Calculated properties

Crystal & Symmetry & Case & Functional & Remark & Highest zone-center phonon [cm-1] & experiment \\
\hline
BaPt2Au4 & I4/mmm & - & HSE03 & without LO-TO splitting & 153 & - \\
barium calcium beryllium antimonide (BaCaBeSb$_2$) & Cmc2$_1$, orthorhombic & pressurized to 0.5 GPa & r²SCAN & without LO-TO splitting & 364 & - \\
molybdenum diarsenide & P$\bar{6}$m2, hexagonal & in the CrAs$_2$ lattice & GGA-PBEsol & without LO-TO splitting & 392 & - \\
Ta-Al-Cu compound TaAlCu$_4$ & F$\bar{4}$3m, cubic & - & r²SCAN & without LO-TO splitting & 373 & - \\
beryllium gallium aluminum telluride (BeGaAlTe$_4$) & I$\bar{4}$, tetragonal & ε$_{biax}$ = -0.8% in the (001) plane & HSE & without LO-TO splitting & 465 & - \\
ordered BaSe$_{0.25}$Te$_{0.75}$ & Pmmm, orthorhombic & under biaxial strain of -2.4% in the (001) plane, other dimensions fixed & r²SCAN & without LO-TO splitting & 127 & - \\
AlInO$_2$Cl$_2$ & Pmm2, orthorhombic & - & vdW-DF3-opt1 & without LO-TO splitting & 714 & - \\
phosphorus & R$\bar{3}$m, rhombohedral & pressurized to 4 GPa & r2SCAN+D3(BJ) & without LO-TO splitting & 614 & P (orthorhombic A17 black phosphorus, Cmce) at ambient pressure: highest zone-centre phonon = 467 cm⁻¹ (Raman) \\